Computed values

r2SCAN predicts that HfFe6Sn6 [No. 191] has a volume per atom of 17 Å^3/atom.
r2SCAN predicts that MnCoZn2 [No. 139] has a volume per atom of 13 Å^3/atom.
HSE06 gives TaSbO4 [P21/c] a volume per atom of 14 Å^3/atom. Experimentally, TaSbO4 (Pnna) has a volume of 13.37 Å³/atom (diffraction).
HSE06 gives alpha-quartz GeO2 a volume per atom of 14 Å^3/atom. Experiment gives it a volume of 13.53 Å³/atom (diffraction).
r2SCAN predicts that SrSnSe2 [R-3m] has a volume per atom of 30 Å^3/atom.
r2SCAN predicts that corundum-type Ir2O3 (nonmagnetic calculation) has a volume per atom of 11 Å^3/atom.
r2SCAN+rVV10 predicts that Y2O2Se [P63/mmc] has a volume per atom of 17 Å^3/atom.
r2SCAN predicts that BaRu4O8 [No. 87] has a volume per atom of 12 Å^3/atom.
r2SCAN+rVV10 predicts that InGe3P [No. 44] has a volume per atom of 24 Å^3/atom.
r2SCAN gives MgPdCuBi [No. 216] a volume per atom of 18 Å^3/atom.
r2SCAN gives Be2B2O5 [No. 60] a volume per atom of 7 Å^3/atom.
r2SCAN predicts that NiBeSi [No. 62] has a volume per atom of 10 Å^3/atom.
r2SCAN gives Be3Al2SiS8 [No. 81] a volume per atom of 18 Å^3/atom.
r2SCAN predicts that Na3Li3Ge2 [No. 193] has a volume per atom of 20 Å^3/atom.
r2SCAN+rVV10 predicts that In2SeS [No. 19] has a volume per atom of 25 Å^3/atom.
r2SCAN gives LiB12 [No. 121] a volume per atom of 8 Å^3/atom.